Pd₁₂In₂AlGa (I4/mmm) was studied in SevenNet-l3i5 (machine-learned potential), where its Voigt–Reuss–Hill shear modulus equals 46.41 GPa, its Young's modulus (Voigt–Reuss–Hill average) equals 126.6 GPa, its C11 equals 231.5 GPa, its C12 equals 99.47 GPa, its C13 equals 136.3 GPa and its C33 equals 189.1 GPa.

Within r2SCAN+rVV10, MnTaSe₃ (P2₁/m) (at 1 GPa) (remark: doubtful: this method may have relaxed the cell to another structure than the given one) is found to have a volume per atom of 20.4 A^3/atom.

Within GGA-PBEsol, Cs₂CaSnO₄ (P2/m) is found to have a formation enthalpy of -1.91 eV/atom.

Within PBEsol+SOC, PrSeCl (P4/nmm) is found to have a maximum local spin moment of 1.895 Bohr magnetons and a maximum absolute site-resolved orbital moment m_orb of 1.764 Bohr magnetons.

Within r²SCAN, Ba₃Fe₂PbO₉ (P-3m1) (remark: not the ground state) is found to have an average DOS within approximately ±0.4 eV of the Fermi level of 0.114 states/eV per atom and a maximum local spin moment of 3.377 Bohr magnetons.

MoRu2 (C2/m) was studied in AM05, where its average DOS within approximately ±0.2 eV of the Fermi level equals 0.830 states/eV per atom.

Within optPBE-vdW, Mo₃VS₇Te (Pm) is found to have a formation enthalpy of -0.90 eV/atom.

Within GAM, Sn₄SSe₂Te (P2/m) (at 1.5 GPa) is found to have a volume per atom of 29.8 A^3/atom.

ThTlAuSe₃ (Cmcm) was studied in MACE-MPA-0 (machine-learned potential), where its bulk modulus B0 equals 27 GPa.

Within AM05, Sc₃GeN₂ (P6₃/mmc) (at 1.5 GPa) is found to have an average DOS within approximately ±0.4 eV of the Fermi level of 0.204 states/eV per atom.

Pb₂MnTe₄ (R-3m) was studied in r2SCAN+rVV10, where its volume per atom equals 31.7 A^3/atom.

Within PBEsol+D3, InGaS₃ (Cmc2₁) is found to have a calculated band-gap energy of 1.74 eV. When InGaS3 (P61) is measured, the band gap is 2.73 eV (imaging spectroscopic ellipsometry).

C₆H₂Br₂N₂O (P2₁2₁2₁) (at 1 GPa) was studied in rVV10 (remark: without LO-TO splitting), where its highest optical phonon frequency at Γ equals 3139 cm-1.

Within r²SCAN, BaSrCr₄O₈ (P-31m) is found to have a formation enthalpy of -2.32 eV/atom.

C6H8Al2O4 (P-1) (at 1.5 GPa) was studied in rVV10, where its calculated band-gap energy equals 2.72 eV.

Within PET-OMat-S+D3(BJ) (machine-learned potential), C₃H₁₂AlN (R3m) (at 3 GPa) is found to have a volume per atom of 7.7 A^3/atom.